DFT results

Task: estimate the GFN1-xTB (tight binding) result for SnSi4CGe4 (R3m) (external pressure of 4 GPa).
Answer: atomic volume 20.1 Å³/atom

Task: estimate the GGA-PBE result for CuMnO2 (P-1).
Answer: maximum distance from Cu to its first-shell neighbors 1.848 Å

Q: What does rev-vdW-DF2 give for ordered Hf0.5Ti0.5O2 (P-42_1m) (+1% strain applied along the [100] axis)?
A: The hole effective mass (harmonic mean over directions) is 2.293 m0, the ΔE vs. the undeformed cell is 0.465 meV per atom and the σ (uniaxial, tension positive) is 1.346 GPa.

Q: What does MACE-MPA-0 (machine-learned potential) give for tetragonal perovskite SrRuO3 (I4/mcm) (under biaxial strain of +2% in the (001) plane, other dimensions fixed)?
A: The ΔE vs. the undeformed cell is 10.12 meV per atom and the average in-plane stress (σ_xx + σ_yy)/2 (tensile > 0) is 6.179 GPa.

Q: What does GGA-PBE give for KCuTeN2 (P-4m2)?
A: The enthalpy of formation is 0.71 eV atom⁻¹.

Task: estimate the PET-OMat-S (machine-learned potential) result for AlMoCo4 (F-43m).
Answer: atomic volume 11.8 Å³/atom

Q: What does GGA-PBE give for ScIn2GaN4 (P3m1) (+1.2% biaxial strain in the (0001) plane)?
A: The calculated direct gap E_g,dir is 0.816 eV.

Q: What does GGA-PBE give for Sr2RuSnO6 (I4/m) (-1.6% strain applied along the [001] axis)?
A: The average lateral strain is 0.529 %.

Task: estimate the SevenNet-0 (machine-learned potential) result for hcp Cu (P6_3/mmc).
Answer: atomic volume 11.8 Å³/atom
As measured, Cu (Fm-3m) has a volume of 11.81 Å³/atom (diffraction).

Q: What does PET-OMat-S (machine-learned potential) give for Fe2Pt3Mn3 (P-4m2) (remark: not the ground state)?
A: The enthalpy of formation is -0.15 eV atom⁻¹.

Q: What does LAK give for Co2CuIn (P3m1) (on the lattice of Co2CuAl)?
A: The mean density of states in a window of roughly ±0.2 eV centred on E_F is 0.434 states/eV per atom and the highest spin moment of any atom is 2.002 Bohr magnetons.

Task: estimate the GGA-PBE result for TaNb2Ni3 (Pmma).
Answer: highest spin moment of any atom 0.000 Bohr magnetons

Task: estimate the MACE-MPA-0 (machine-learned potential) result for Ni2CuAl3 (Pm) (biaxial ε_∥ = +0.75%, (100) plane).
Answer: atomic volume 13.0 Å³/atom

Q: What does r²SCAN give for CoZnMn4O8 (F-43m)?
A: The highest spin moment of any atom is 3.880 Bohr magnetons.

Q: What does GGA-PBEsol give for Zr2Ti3N5 (R-3m)?
A: The mean density of states in a window of roughly ±0.2 eV centred on E_F is 0.373 states/eV per atom.

Q: What does GGA-PBE give for Mg3Sn2O5 (I4/mmm)?
A: The lowest zone-centre optic mode frequency (negative when imaginary) is -39.19 cm-1.

Task: estimate the GGA-PBE result for SrCd2Sb2 (P-3m1).
Answer: atomic volume 31.4 Å³/atom
Experiment gives it a volume of 30.04 Å³/atom (diffraction).

Task: estimate the LDA (VWN) result for Fe4C (Pm-3m) (with the lattice vectors of V4C).
Answer: mean density of states in a window of roughly ±0.2 eV centred on E_F 1.311 states/eV per atom, electron spin polarization in an energy window around E_F -35.46 % and highest spin moment of any atom 2.973 Bohr magnetons

Task: estimate the LDA result for Ga3Al3AsP5 (P1) (external pressure of 1 GPa).
Answer: electron effective mass m* 0.41 m0

Q: What does GGA-PBE give for a sheet of Bi2ScIn3Sb2Te12 (+1.5% biaxial strain in its plane)?
A: The ΔE vs. the undeformed cell is 2.944 meV per atom and the mean normal membrane stress (tension positive) is 0.952 N/m.

Q: What does SevenNet-0 (machine-learned potential) give for KLaTi2O6 (Amm2)?
A: The atomic volume is 12.3 Å³/atom.

Q: What does LDA give for SiGe5N8 (Pm) (+1% biaxial strain in the (001) plane)?
A: The cell length a is 8.025 Å, the lattice parameter b is 3.074 Å, the unit-cell edge length c is 7.929 Å, the ρ is 4.951 g/cc, the average nearest-neighbor distance ⟨d_NN⟩ is 1.808 Å and the distance from nitrogen to the closest atom in its first coordination shell is 1.731 Å.

Task: estimate the LDA result for Sr2TiBiO6 (P4/mmm).
Answer: atomic volume 13.4 Å³/atom

Task: estimate the GGA-PBE result for YIr2Si2 (I4/mmm).
Answer: atomic volume 16.6 Å³/atom
In the lab, YIr2Si2 (P4/nmm) shows a volume of 16.12 Å³/atom (293 K, diffraction).

Task: estimate the GGA-PBE result for AlLuTa2O8 (P2).
Answer: electron effective mass m* 2.60 m0

Q: What does r²SCAN give for TiGeN2O (Cc)?
A: The cell length a is 9.802 Å, the lattice parameter b is 6.000 Å, the unit-cell edge length c is 5.244 Å, the ρ is 3.543 g/cc, the average nearest-neighbor distance ⟨d_NN⟩ is 1.801 Å and the lattice angle β of the conventional cell is 90.13 deg.

Q: What does LDA give for rock salt ZrC (Fm-3m) (+4.5% strain applied along the [001] axis) (remark: without LO-TO splitting)?
A: The highest phonon wavenumber at q = 0 (without LO–TO splitting) is 471 cm-1.
As measured, unstrained ZrC (Fm-3m) has a zone-centre TO phonon of 434 cm⁻¹ (zone-centre optical mode, TO and LO not distinguished).

Task: estimate the GFN1-xTB (tight binding) result for TiMoS4 (P-6m2) (remark: doubtful: it relaxed to a cell whose proportions differ from the given one's by over 8%).
Answer: atomic volume 17.6 Å³/atom

Q: What does LDA give for Ti2Fe4SnC (P4/mmm) (external pressure of 2.5 GPa)?
A: The atomic volume is 11.0 Å³/atom.

Task: estimate the GGA-PBEsol result for SrScIr4 (F-43m) (+3% biaxial strain in the (001) plane).
Answer: atomic volume 17.8 Å³/atom

Task: estimate the GGA-PBEsol result for MnCo4Ni3 (P-4m2) (+1% strain applied along the [001] axis).
Answer: calculated bandgap 0.00 eV

Task: estimate the SevenNet-l3i5 (machine-learned potential) result for TaVTe2 (R-3m) (remark: doubtful: it relaxed to a cell whose proportions differ from the given one's by over 8%).
Answer: enthalpy of formation 0.17 eV atom⁻¹